Calculated properties

1. alpha-Ge: rev-vdW-DF2 hardness (Vickers, empirical estimate) 6.222 GPa, aggregate compressional wave velocity V<sub>P</sub> 4.728 km s⁻¹, v<sub>t</sub> (polycrystal) 2.873 km s⁻¹, θ<sub>D</sub> from the mean sound velocity 326.9 K [observed: Knoop hardness 780 kgf/mm² (diamond, 300 K), longitudinal speed of sound 5.32 km/s, transverse speed of sound 3.207 km/s (cubic, 0 K), Debye temperature 374 K (diamond, 300 K)]
2. alpha-Sn (space group Fd-3m): GFN1-xTB (tight binding) hardness (Vickers, empirical estimate) 2.704 GPa, aggregate compressional wave velocity V<sub>P</sub> 3.801 km s⁻¹, v<sub>t</sub> (polycrystal) 1.769 km s⁻¹, θ<sub>D</sub> from the mean sound velocity 182.3 K [observed: Debye temperature 210 K (gray, calorimetric, low-temperature limit); Sn (I41/amd): Knoop hardness 7.2 kgf/mm² (polycrystal, 50 g load), transverse speed of sound 1.67 km/s (polycrystal, 295 K); Sn (white, I41/amd): longitudinal speed of sound 3.3 km/s (298 K)]
3. zinc-blende InSb (space group F-43m): DFT (LDA) hardness (Vickers, empirical estimate) 3.221 GPa, aggregate compressional wave velocity V<sub>P</sub> 3.580 km s⁻¹, v<sub>t</sub> (polycrystal) 1.913 km s⁻¹, θ<sub>D</sub> from the mean sound velocity 197.0 K [observed: Knoop hardness 223 kgf/mm² (zincblende, 300 K), longitudinal speed of sound 3.59 km/s (293 K), transverse speed of sound 1.91 km/s (293 K), Debye temperature 207 K]
4. cubic GaN: GFN1-xTB (tight binding) hardness (Vickers, empirical estimate) 8.220 GPa, aggregate compressional wave velocity V<sub>P</sub> 5.616 km s⁻¹, v<sub>t</sub> (polycrystal) 3.180 km s⁻¹, θ<sub>D</sub> from the mean sound velocity 448.7 K [observed: Knoop hardness 17.95 GPa (zincblende); GaN (P63mc): transverse speed of sound 4.444 km/s (single crystal, average of measured single-crystal elastic constants), Debye temperature 600 K (298 K); GaN (wurtzite, P63mc): longitudinal speed of sound 8 km/s]
5. Si-I: GFN1-xTB (tight binding) hardness (Vickers, empirical estimate) 7.071 GPa, aggregate compressional wave velocity V<sub>P</sub> 8.308 km s⁻¹, v<sub>t</sub> (polycrystal) 4.698 km s⁻¹, θ<sub>D</sub> from the mean sound velocity 555.3 K [observed: microindentation hardness 1150 kgf/mm², longitudinal speed of sound 8.43 km/s (approximate, anisotropic), transverse speed of sound 5.4 km/s, Debye temperature 650 K (diamond)]
6. spinel Sn3N4 (space group Fd-3m): DFT (PBE) (remark: doubtful) hardness (Vickers, empirical estimate) 12.26 GPa, aggregate compressional wave velocity V<sub>P</sub> 5.983 km s⁻¹, v<sub>t</sub> (polycrystal) 3.423 km s⁻¹, θ<sub>D</sub> from the mean sound velocity 468.6 K [observed: nanoindentation hardness 13 GPa (polycrystal, load 0.003 N, nanoindentation)]
7. zinc-blende GaSb (space group F-43m): DFT (LDA) hardness (Vickers, empirical estimate) 5.225 GPa, aggregate compressional wave velocity V<sub>P</sub> 4.225 km s⁻¹, v<sub>t</sub> (polycrystal) 2.459 km s⁻¹, θ<sub>D</sub> from the mean sound velocity 268.1 K [observed: microindentation hardness 4.48 GPa, longitudinal speed of sound 4.3 km/s, transverse speed of sound 2.52 km/s, Debye temperature 266 K]
8. Si3Ge5 (space group P-43m): PET-OMAD-S (machine-learned potential) hardness (Vickers, empirical estimate) 6.728 GPa, aggregate compressional wave velocity V<sub>P</sub> 5.520 km s⁻¹, v<sub>t</sub> (polycrystal) 3.217 km s⁻¹, θ<sub>D</sub> from the mean sound velocity 381.7 K
9. SC16 GaAs: GFN1-xTB (tight binding) hardness (Vickers, empirical estimate) 4.875 GPa, aggregate compressional wave velocity V<sub>P</sub> 4.213 km s⁻¹, v<sub>t</sub> (polycrystal) 2.438 km s⁻¹, θ<sub>D</sub> from the mean sound velocity 287.0 K [observed: GaAs (F-43m): Knoop hardness 7.5 GPa, longitudinal speed of sound 5.24 km/s, transverse speed of sound 3.35 km/s (300 K); GaAs (cubic, F-43m): Debye temperature 344 K]
10. In<sub>4</sub>Sb<sub>3</sub>P (space group P-43m): optB88-vdW hardness (Vickers, empirical estimate) 3.009 GPa, aggregate compressional wave velocity V<sub>P</sub> 3.614 km s⁻¹, v<sub>t</sub> (polycrystal) 1.954 km s⁻¹, θ<sub>D</sub> from the mean sound velocity 200.4 K
11. In<sub>4</sub>SbAs<sub>3</sub> (space group P-43m): SevenNet-l3i5 (machine-learned potential) hardness (Vickers, empirical estimate) 2.777 GPa, aggregate compressional wave velocity V<sub>P</sub> 3.551 km s⁻¹, v<sub>t</sub> (polycrystal) 1.853 km s⁻¹, θ<sub>D</sub> from the mean sound velocity 196.0 K
12. InAs (space group Pa-3): PBEsol+D3(BJ) hardness (Vickers, empirical estimate) 3.973 GPa, aggregate compressional wave velocity V<sub>P</sub> 3.917 km s⁻¹, v<sub>t</sub> (polycrystal) 2.050 km s⁻¹, θ<sub>D</sub> from the mean sound velocity 233.0 K [observed: InAs (F-43m): Knoop hardness 4.22 GPa, longitudinal speed of sound 4.35 km/s, transverse speed of sound 2.35 km/s; InAs (sphalerite, F-43m): Debye temperature 249 K]
13. In3GaSb4 (space group P-43m): DFT (PBE) (remark: doubtful) hardness (Vickers, empirical estimate) 2.673 GPa, aggregate compressional wave velocity V<sub>P</sub> 3.428 km s⁻¹, v<sub>t</sub> (polycrystal) 1.828 km s⁻¹, θ<sub>D</sub> from the mean sound velocity 185.3 K
14. GeC7 (space group P-43m): PET-OMat-S (machine-learned potential) hardness (Vickers, empirical estimate) 43.34 GPa, aggregate compressional wave velocity V<sub>P</sub> 12.39 km s⁻¹, v<sub>t</sub> (polycrystal) 7.979 km s⁻¹, θ<sub>D</sub> from the mean sound velocity 1350 K
15. In4N3P (space group P-43m): DFT (PBEsol) hardness (Vickers, empirical estimate) 6.308 GPa, aggregate compressional wave velocity V<sub>P</sub> 5.146 km s⁻¹, v<sub>t</sub> (polycrystal) 2.585 km s⁻¹, θ<sub>D</sub> from the mean sound velocity 331.4 K
16. 3C-SiC (space group F-43m): MACE-MPA-0 (machine-learned potential) hardness (Vickers, empirical estimate) 24.01 GPa, aggregate compressional wave velocity V<sub>P</sub> 11.66 km s⁻¹, v<sub>t</sub> (polycrystal) 7.099 km s⁻¹, θ<sub>D</sub> from the mean sound velocity 1064 K [observed: Vickers hardness 2500 kgf/mm² (β, pressureless-sintered dense commercial ceramic), longitudinal speed of sound 11.2 km/s (cubic), Debye temperature 1200 K (3C, quoted as acoustic-phonon Debye temperature, approximate); SiC (phase not stated): transverse speed of sound 7.5 km/s (ceramic, 298 K, hot-pressed)]
17. AlN (space group F-43m): PET-OMat-S+D3(BJ) (machine-learned potential) hardness (Vickers, empirical estimate) 19.15 GPa, aggregate compressional wave velocity V<sub>P</sub> 10.62 km s⁻¹, v<sub>t</sub> (polycrystal) 6.238 km s⁻¹, θ<sub>D</sub> from the mean sound velocity 941.9 K [observed: AlN (P63mc): Knoop hardness 12 GPa (295 K), longitudinal speed of sound 10.45 km/s (ceramic, sintered, 1-2% porosity, typical value), transverse speed of sound 6280 m/s (ceramic); AlN (wurtzite, P63mc): Debye temperature 962 K (for T < 300 K)]
18. SnSi<sub>7</sub> (space group P-43m): GFN1-xTB (tight binding) hardness (Vickers, empirical estimate) 5.946 GPa, aggregate compressional wave velocity V<sub>P</sub> 6.950 km s⁻¹, v<sub>t</sub> (polycrystal) 3.716 km s⁻¹, θ<sub>D</sub> from the mean sound velocity 434.8 K
19. Ga<sub>4</sub>SbAs<sub>3</sub> (space group P-43m): DFT (PBEsol) hardness (Vickers, empirical estimate) 5.506 GPa, aggregate compressional wave velocity V<sub>P</sub> 4.597 km s⁻¹, v<sub>t</sub> (polycrystal) 2.617 km s⁻¹, θ<sub>D</sub> from the mean sound velocity 298.7 K
20. zinc-blende GaP: PET-MAD-S 1.6 (machine-learned potential) hardness (Vickers, empirical estimate) 7.505 GPa, aggregate compressional wave velocity V<sub>P</sub> 5.909 km s⁻¹, v<sub>t</sub> (polycrystal) 3.467 km s⁻¹, θ<sub>D</sub> from the mean sound velocity 420.0 K [observed: Knoop hardness 950 kgf/mm², or 9.32 GPa (25 g load, orientation-dependent), longitudinal speed of sound 6.32 km/s (298 K), transverse speed of sound 3.75 km/s, Debye temperature 460 K (zincblende, 0 K)]
21. Al4AsP3 (space group P-43m): SevenNet-0 (machine-learned potential) hardness (Vickers, empirical estimate) 5.101 GPa, aggregate compressional wave velocity V<sub>P</sub> 7.016 km s⁻¹, v<sub>t</sub> (polycrystal) 3.559 km s⁻¹, θ<sub>D</sub> from the mean sound velocity 427.4 K